| Compound | Symmetry | Functional | Result | experiment |
|---|---|---|---|---|
| MnGeN2 | Pna21 | GGA-PBEsol | calculated E$_{g}$ 0.93 eV | band gap 2.5 eV (powder, diffuse reflectance) |
| Mn$_{3}$VB$_{4}$ | Pm | r2SCAN meta-GGA | cell volume per atom 8.6 Å³ per atom | - |
| KSbSeS | P1 | r²SCAN+rVV10 | total magnetic moment per atom 0.00 μ_B/atom | - |
| Bi$_{2}$BaO$_{6}$ | P-31m | HSE06 hybrid DFT | calculated direct band gap 2.86 eV | optical gap 2.6 eV (diffuse reflectance) |